Calculated properties

Q: What does r2SCAN+rVV10 give for SnGeO2 (P4/nmm) (+3% biaxial strain in the (001) plane)?
A: The lattice constant a is 3.792 Å, the c lattice constant is 8.927 Å, the ρ is 5.778 g cm⁻³, the mean nearest-neighbor separation is 2.169 Å, the minimum distance from Sn to its nearest neighbors is 2.222 Å and the longest Sn–neighbour distance in the first coordination sphere is 2.222 Å.

Task: estimate the PBEsol result for Na6SbBi (P-6m2).
Answer: lattice constant a 5.358 Å, c lattice constant 9.531 Å, ρ 3.284 g cm⁻³, mean nearest-neighbor separation 3.121 Å, minimum distance from Bi to its nearest neighbors 3.093 Å and longest Bi–neighbour distance in the first coordination sphere 3.491 Å

Q: What does PBEsol give for Nb2SrBaO6 (Fm-3m)?
A: The lattice constant a is 8.100 Å, the ρ is 6.334 g cm⁻³ and the mean nearest-neighbor separation is 2.193 Å.

Task: estimate the PBE result for delafossite InCuO2.
Answer: lattice constant a 3.360 Å, c lattice constant 17.52 Å, ρ 6.117 g cm⁻³ and mean nearest-neighbor separation 1.942 Å
When InCuO2 (R-3m) is measured, a = 3.29, c = 17.39 Å (3-layer polytype, powder).

Task: estimate the PBE+U result for SnZnNiO4 (Imma).
Answer: lattice constant a 6.066 Å, b 6.303 Å and c lattice constant 8.663 Å

Q: What does r²SCAN give for ZrAg5Sn2 (Pmm2) (-2% biaxial strain in the (100) plane)?
A: The lattice constant a is 4.793 Å, the b is 5.812 Å, the c lattice constant is 5.518 Å, the ρ is 9.376 g cm⁻³, the mean nearest-neighbor separation is 2.896 Å and the minimum distance from Sn to its nearest neighbors is 2.913 Å.

Q: What does LDA give for CoV2S2Se2 (Cm) (+1% biaxial strain in the (001) plane)?
A: The lattice constant a is 12.15 Å, the b is 3.258 Å, the c lattice constant is 5.810 Å, the ρ is 6.182 g cm⁻³, the mean nearest-neighbor separation is 2.299 Å and the minimum distance from V to its nearest neighbors is 2.260 Å.

Task: estimate the PBE+D3(BJ) result for AlOCl (Pmmn) (uniaxially strained by -1% along [100]).
Answer: lattice constant a 3.118 Å, b 3.647 Å, c lattice constant 7.837 Å, ρ 2.923 g cm⁻³, mean nearest-neighbor separation 2.014 Å and minimum distance from O to its nearest neighbors 1.874 Å
Experimentally, AlOCl (Pmmn) has a = 3.61, b = 3.62, c = 7.67 Å (diffraction, on the paper's own axes). Experimentally, unstrained AlOCl (Pmmn) has a density of 2.6 g/cm³ (powder, X-ray density, X-ray diffraction).

Q: What does PBE give for TcN (P63/mmc)?
A: The lattice constant a is 2.807 Å, the c lattice constant is 5.668 Å, the ρ is 9.612 g cm⁻³, the mean nearest-neighbor separation is 2.153 Å, the minimum distance from Tc to its nearest neighbors is 2.153 Å and the longest Tc–neighbour distance in the first coordination sphere is 2.153 Å.

Q: What does PBE give for an ultrathin sheet of V2O5 (uniaxially strained by +3% along a shortest lattice vector)?
A: The lattice constant a is 3.691 Å, the b is 11.04 Å, the mean nearest-neighbor separation is 1.706 Å, the height difference Δz between the highest and lowest atoms is 4.501 Å, the minimum distance from V to its nearest neighbors is 1.574 Å and the longest V–neighbour distance in the first coordination sphere is 1.574 Å.

Q: What does PBEsol give for FeNi3 (R-3m)?
A: The lattice constant a is 2.458 Å, the c lattice constant is 24.19 Å, the ρ is 9.130 g cm⁻³, the mean nearest-neighbor separation is 2.458 Å, the minimum distance from Fe to its nearest neighbors is 2.458 Å and the longest Fe–neighbour distance in the first coordination sphere is 2.463 Å.

Task: estimate the LDA result for ReSeO6 (P6/mmm) (at 1.5 GPa).
Answer: lattice constant a 7.158 Å, c lattice constant 7.469 Å, ρ 5.429 g cm⁻³, mean nearest-neighbor separation 1.854 Å, minimum distance from O to its nearest neighbors 1.823 Å and longest O–neighbour distance in the first coordination sphere 1.912 Å

Q: What does PBE give for Sn2CaPbO6 (P4/mmm) (at 16 GPa)?
A: The lattice constant a is 3.976 Å, the c lattice constant is 7.955 Å, the ρ is 7.667 g cm⁻³, the mean nearest-neighbor separation is 2.144 Å, the minimum distance from Sn to its nearest neighbors is 1.971 Å and the longest Sn–neighbour distance in the first coordination sphere is 2.006 Å.

Task: estimate the PBE result for PtIrSi2 (P21/m) (+1.5% isotropic strain within the (001) plane).
Answer: lattice constant a 5.555 Å, b 3.633 Å, c lattice constant 6.019 Å, ρ 12.12 g cm⁻³, mean nearest-neighbor separation 2.428 Å and minimum distance from Ir to its nearest neighbors 2.414 Å

Task: estimate the r²SCAN result for β-Fe2PO5 (I41/amd) (uniaxially strained by +0.5% along [110]).
Answer: lattice constant a 5.349 Å, c lattice constant 12.47 Å, ρ 4.146 g cm⁻³, mean nearest-neighbor separation 1.726 Å, minimum distance from Fe to its nearest neighbors 2.054 Å and longest Fe–neighbour distance in the first coordination sphere 2.070 Å
When unstrained Fe2PO5 (I41/amd) is measured, a = 5.342, c = 12.485 Å (17 K, diffraction). When unstrained Fe2PO5 (Pnma) is measured, the density is 4.18 g/cm³ (single crystal, direct density measurement).

Q: What does PBEsol give for YScGaN3 (P3m1) (+2% uniaxial strain along [11-20])?
A: The lattice constant a is 3.223 Å, the c lattice constant is 7.686 Å, the ρ is 5.812 g cm⁻³, the mean nearest-neighbor separation is 2.181 Å, the minimum distance from Ga to its nearest neighbors is 2.098 Å and the longest Ga–neighbour distance in the first coordination sphere is 2.300 Å.

Task: estimate the PBE result for Ti3ZrSi4 (Pmm2).
Answer: lattice constant a 3.682 Å, b 7.498 Å, c lattice constant 4.569 Å, ρ 4.570 g cm⁻³, mean nearest-neighbor separation 2.621 Å and minimum distance from Si to its nearest neighbors 2.552 Å

Task: estimate the PBEsol result for GeSi4 (R3m) (+1.5% biaxial strain in the (0001) plane).
Answer: lattice constant a 3.931 Å, c lattice constant 47.09 Å, ρ 2.924 g cm⁻³, mean nearest-neighbor separation 2.370 Å, minimum distance from Si to its nearest neighbors 2.350 Å and longest Si–neighbour distance in the first coordination sphere 2.405 Å

Task: estimate the PBEsol result for Pb5S3Te2 (R-3m).
Answer: lattice constant a 4.323 Å, c lattice constant 52.90 Å, ρ 8.071 g cm⁻³ and mean nearest-neighbor separation 3.034 Å

Q: What does rev-vdW-DF2 give for WMoSe4 (P-6m2) (+1% biaxial strain in the (0001) plane)?
A: The lattice constant a is 3.335 Å, the c lattice constant is 13.00 Å, the ρ is 7.900 g cm⁻³, the mean nearest-neighbor separation is 2.549 Å, the minimum distance from Mo to its nearest neighbors is 2.546 Å and the longest Mo–neighbour distance in the first coordination sphere is 2.546 Å.

Task: estimate the r2SCAN+D3(BJ) result for GeC (P63/mmc) (started as P63/mmc).
Answer: lattice constant a 3.210 Å, c lattice constant 7.983 Å, ρ 3.946 g cm⁻³, mean nearest-neighbor separation 1.853 Å and shortest Ge–X distance (X any atom) 1.853 Å

Task: estimate the PBE result for an ultrathin sheet of MoWS2Se2.
Answer: lattice constant a 3.255 Å, b 11.26 Å, mean nearest-neighbor separation 2.454 Å, height difference Δz between the highest and lowest atoms 3.455 Å, minimum distance from Se to its nearest neighbors 2.538 Å and longest Se–neighbour distance in the first coordination sphere 2.560 Å

Task: estimate the PBEsol result for VMnCS (P3m1).
Answer: lattice constant a 2.926 Å, c lattice constant 11.33 Å, ρ 5.928 g cm⁻³, mean nearest-neighbor separation 2.141 Å, minimum distance from C to its nearest neighbors 2.034 Å and longest C–neighbour distance in the first coordination sphere 2.125 Å

Task: estimate the LDA result for Pt3IrMo4 (Pmm2).
Answer: lattice constant a 2.707 Å, b 4.406 Å, c lattice constant 9.695 Å, ρ 16.67 g cm⁻³, mean nearest-neighbor separation 2.705 Å and minimum distance from Mo to its nearest neighbors 2.701 Å

Q: What does PBEsol give for Cr2AgTe4 (Fd-3m)?
A: The lattice constant a is 11.28 Å, the ρ is 6.690 g cm⁻³ and the mean nearest-neighbor separation is 2.683 Å.
In the lab, it shows a = 11.371 Å (diffraction).

Task: estimate the r²SCAN result for Sr2MgTeO6 (P4/mmm) (at 2 GPa).
Answer: lattice constant a 3.939 Å, c lattice constant 8.199 Å, ρ 5.523 g cm⁻³, mean nearest-neighbor separation 2.048 Å, minimum distance from Mg to its nearest neighbors 1.970 Å and longest Mg–neighbour distance in the first coordination sphere 1.970 Å

Q: What does PBE+D3(BJ) give for ReSSe (P-6m2)?
A: The lattice constant a is 3.165 Å, the c lattice constant is 12.36 Å, the ρ is 9.208 g cm⁻³ and the mean nearest-neighbor separation is 2.467 Å.

Task: estimate the PBE result for Pb2Sn4S3Se3 (Pm).
Answer: lattice constant a 7.352 Å, b 4.238 Å, c lattice constant 10.51 Å, ρ 6.198 g cm⁻³, mean nearest-neighbor separation 2.881 Å and β angle of the conventional unit cell 90.13 degrees

Task: estimate the PBEsol result for TiGeO4 (Cmmm) (at 2.5 GPa).
Answer: lattice constant a 6.375 Å, b 6.401 Å, c lattice constant 2.888 Å, ρ 5.199 g cm⁻³, mean nearest-neighbor separation 1.906 Å and minimum distance from O to its nearest neighbors 1.893 Å

Q: What does PBEsol give for Bi3Al2In (P3m1)?
A: The lattice constant a is 4.582 Å, the c lattice constant is 11.20 Å, the ρ is 6.488 g cm⁻³ and the mean nearest-neighbor separation is 2.772 Å.

Q: What does r²SCAN give for Ag3CuIn8 (C222) (-4.5% biaxial strain in the (001) plane)?
A: The lattice constant a is 5.285 Å, the b is 9.249 Å, the c lattice constant is 10.04 Å, the ρ is 8.833 g cm⁻³, the mean nearest-neighbor separation is 2.796 Å and the minimum distance from In to its nearest neighbors is 2.821 Å.

Task: estimate the r²SCAN result for NbTiSiGe (Pmm2) (-2% isotropic strain within the (001) plane).
Answer: lattice constant a 3.513 Å, b 7.429 Å, c lattice constant 4.735 Å, ρ 6.489 g cm⁻³, mean nearest-neighbor separation 2.558 Å and minimum distance from Nb to its nearest neighbors 2.541 Å